We ran r2SCAN meta-GGA on SrPbO2 (space group Pmmn, orthorhombic) (at the lattice parameters of SrSnO2) (remark: without LO-TO splitting) and found that its ω_max(Γ) is 627 1/cm.

We ran r2SCAN+D3(BJ) on BrCl (space group Cmcm, orthorhombic) ((100)-plane biaxial strain: +1%) (remark: doubtful: it relaxed to a cell whose proportions differ from the given one's by over 8%) and found that its minimum optical phonon frequency ω_min at the Γ point (imaginary modes negative) is 14.76 1/cm.

We ran DFT (PBEsol) on SrNiF6 (space group R-3m, rhombohedral) ((11-20)-plane biaxial strain: -4.5%, cell clamped out of plane) (remark: without LO-TO splitting) and found that its ω_max(Γ) is 664 1/cm.

We ran optB88-vdW on Ga2AlP2As (space group Cm) (remark: doubtful: it includes the strain energy of another functional's geometry) and found that its ΔHf is -0.49 eV/atom.

We ran r2SCAN meta-GGA on orthorhombic PdSi and found that its volume per atom is 14.8 Å³/atom. When it is measured, the volume is 14.51 Å³/atom (diffraction).

When TiRh2Ge2 (space group I4/mmm, tetragonal) ((001)-plane biaxial strain: +2%) is calculated with TM, the density of states within about 0.2 eV of the Fermi energy is 0.632 states/eV per atom.

We ran HSE06 hybrid DFT on TaIrSi (space group F-43m, cubic) and found that its volume per atom is 17.1 Å³/atom. In experiments on TaIrSi (Pnma), the volume is 14.64 Å³/atom (diffraction).

When NaBiSeTe (space group R3m, rhombohedral) is calculated with PET-MAD-S 1.6 (machine-learned potential) (remark: without LO-TO splitting), the ω_max(Γ) is 152 1/cm.

We ran DFT (PBEsol) on Ca2Y2AgAuTe6 (space group Amm2, orthorhombic) and found that its K0 is 44 GPa.

When Ca2FeCo3Si2P2 (space group C2, monoclinic) is calculated with r2SCAN meta-GGA, the mass density is 5.017 g/cm3, the average nearest-neighbor distance is 2.362 angstrom, the length of lattice vector a is 5.395 angstrom, the b-axis length is 9.797 angstrom, the unit-cell edge length c is 5.397 angstrom and the lattice angle β of the conventional cell is 90.03 deg.

We ran HSE06 hybrid DFT on Ca3Al4Cd2 (space group P-62m, hexagonal) (remark: doubtful) and found that its density of states within about 0.2 eV of the Fermi energy is 0.344 states/eV per atom.

When CsRb2At3 (space group P-3m1, trigonal) ((0001)-plane biaxial strain: +1%, cell clamped out of plane) is calculated with DSH, the computed Eg^dir is 5.471 eV.

We ran GAM on CrSi2 (space group Fddd, orthorhombic) ((001)-plane biaxial strain: +1%) and found that its volume per atom is 11.1 Å³/atom. When unstrained CrSi2 (P6422) is measured, the volume is 12.02 Å³/atom (diffraction).

We ran PET-OMat-S (machine-learned potential) on Cu3Mn (space group R-3m, rhombohedral) (remark: not the ground state; without LO-TO splitting) and found that its ω_max(Γ) is 272 1/cm.

We ran HSE06 hybrid DFT on SrMgGa4 (space group P-6m2, hexagonal) and found that its density of states within about 0.2 eV of the Fermi energy is 0.222 states/eV per atom, its GH is 27.82 GPa, its VRH-averaged elastic modulus E is 69.55 GPa, its second-order elastic constant C11 is 106.7 GPa, its second-order elastic constant C12 is 39.86 GPa and its second-order elastic constant C13 is 29.97 GPa.

When BaMnNiSbAs (space group C222_1, orthorhombic) is calculated with r2SCAN meta-GGA, the net magnetization is 0.61 Bohr magnetons per atom.